Calculated properties

barium zincate in Cmcm (at 10 GPa) was studied in PBEsol+D3, where its volume equals 13.9 Å³ per atom. Experiment gives BaZnO2 (P3121) at ambient pressure a volume of 16.84 Å³/atom (diffraction).